Computed values

crystal	space group	case	method	result	experimental value
α-AgGaO2	R-3m	-1% uniaxial strain along [11-20]	PET-OMAD-S (machine-learned potential)	cell volume per atom 11.9 Å³ per atom	unstrained AgGaO2 (Pna21): volume = 13.59 Å³/atom (293 K, diffraction)
Rb2AsBr5	I4mm	-	HSE06	calculated energy gap 3.40 eV	-
Ba3GeOS4	#160	-	r2SCAN+D3(BJ)	electron band mass 0.66 m₀	-
Co3Ga4Mn	#123	+3% uniaxial deformation along [001], cell otherwise fixed	r2SCAN	calculated energy gap 0.00 eV	-